| formula | symmetry | functional | volume [Å³ per atom] | measured |
|---|---|---|---|---|
| orthorhombic Ba₂SiO₄ | - | HSE06+D3 | 15.4 | volume = 15.84 Å³/atom (diffraction) |
| marcasite FeTe2 | Pnnm | optB86b-vdW | 21.0 | volume = 21.44 Å³/atom (diffraction) |